First-principles data

WReS2Te2 in Pm, No. 6, nanosheet, layer count 1
functional: LDA
remark: doubtful: it includes the strain energy of another functional's geometry
enthalpy of formation: -0.32 eV/atom

Ga2AlSbAs2 in I-4m2, No. 119
functional: PBEsol
enthalpy of formation: -0.26 eV/atom

NiAl5 in C2/m, No. 12
functional: PET-OMat-S (machine-learned potential)
enthalpy of formation: -0.14 eV/atom

TiMo6 in C2/m, No. 12
functional: r2SCAN
enthalpy of formation: -0.08 eV/atom

cubic CsPbBr3 in Pm-3m
functional: PBE
remark: doubtful: it includes the strain energy of another functional's geometry
enthalpy of formation: -1.40 eV/atom

PtSSe in P2_1/m, No. 11
functional: rev-vdW-DF2
enthalpy of formation: -0.42 eV/atom

Na2HCl in R-3m
functional: PET-MAD-S 1.6 (machine-learned potential)
enthalpy of formation: -1.15 eV/atom

RuCo2NiSi8 in P2/m, No. 10
functional: r2SCAN
enthalpy of formation: -0.37 eV/atom

alumotantite (AlTaO4)
functional: PBE
remark: doubtful: it includes the strain energy of another functional's geometry
enthalpy of formation: -2.93 eV/atom

Si2CGe in P3m1
functional: PBE
enthalpy of formation: 0.36 eV/atom

HfTiSi2 in Pmn21
functional: PET-OMAD-S (machine-learned potential)
enthalpy of formation: -0.87 eV/atom

MoRuN2 in Pnnm, No. 58
functional: PBE
enthalpy of formation: 0.10 eV/atom

Ag2Ti2SiGe in Pmn2_1, No. 31
functional: PBEsol
enthalpy of formation: -0.32 eV/atom

3R-MoTe2 in R3m
functional: LDA
enthalpy of formation: -0.21 eV/atom
expt.: MoTe2 (P21/m): formation enthalpy -84 kJ/mol (powder, 298.15 K, quoted from O'Hare and Hope)

Ta4As3P in C2
functional: PET-MAD-S 1.6 (machine-learned potential)
enthalpy of formation: -0.72 eV/atom

ordered Hf0.75Zr0.25S2, nanosheet
functional: PBEsol
remark: doubtful: it includes the strain energy of another functional's geometry
enthalpy of formation: -1.58 eV/atom

NiAs-type MoN in P63/mmc
functional: MACE-MPA-0 (machine-learned potential)
enthalpy of formation: -0.19 eV/atom
expt.: MoN (phase not stated): formation enthalpy -0.369 eV/atom

ε-Ti2N
functional: PBE
enthalpy of formation: -1.34 eV/atom
expt.: formation enthalpy -397.4 kJ/mol (handbook value quoted as experimental)

MgCd2ZnS2O2 in Amm2
functional: PBE
enthalpy of formation: -1.17 eV/atom

CoCu4 in C2/m, No. 12
functional: PET-OMat-S (machine-learned potential)
enthalpy of formation: 0.10 eV/atom

In6SbAs5 in P31m, No. 157
functional: MACE-MPA-0 (machine-learned potential)
enthalpy of formation: -0.23 eV/atom

tetragonal WSi2
functional: PET-OMAD-S (machine-learned potential)
enthalpy of formation: -0.44 eV/atom
expt.: formation enthalpy -22.4 kcal/mol (298 K)

WO2 in R3m, No. 160
functional: PBE
remark: doubtful: it includes the strain energy of another functional's geometry
enthalpy of formation: -1.95 eV/atom
expt.: WO2 (monoclinic, P21/c): formation enthalpy -589.5 kJ/mol (298 K)

HfZrBr8 in P2
functional: PBE+D3(BJ)
enthalpy of formation: -1.64 eV/atom

Mg2Zn3CdSSe5 in P3m1, No. 156
functional: PBEsol
remark: doubtful: it includes the strain energy of another functional's geometry
enthalpy of formation: -0.81 eV/atom

SrCaZrRuO6 in I-4, No. 82
functional: PBE
remark: doubtful: it includes the strain energy of another functional's geometry
enthalpy of formation: -2.54 eV/atom

BaCu2O2 in I4_1/amd, No. 141
functional: PBE
enthalpy of formation: -1.37 eV/atom

pilsenite (Bi4Te3)
functional: MACE-MPA-0 (machine-learned potential)
enthalpy of formation: -0.21 eV/atom

PtCuSn2 in P-3m1
functional: PBE
remark: doubtful: it includes the strain energy of another functional's geometry
enthalpy of formation: -0.21 eV/atom

HfSnO4 in I4_1/amd, No. 141
functional: vdW-DF-cx
remark: doubtful: it includes the strain energy of another functional's geometry
enthalpy of formation: -2.51 eV/atom

CoNiTi2O6 in R3, No. 146
functional: r2SCAN
remark: not the ground state
enthalpy of formation: -2.47 eV/atom

InWO3 in Pm-3m, No. 221
functional: r2SCAN
enthalpy of formation: -1.67 eV/atom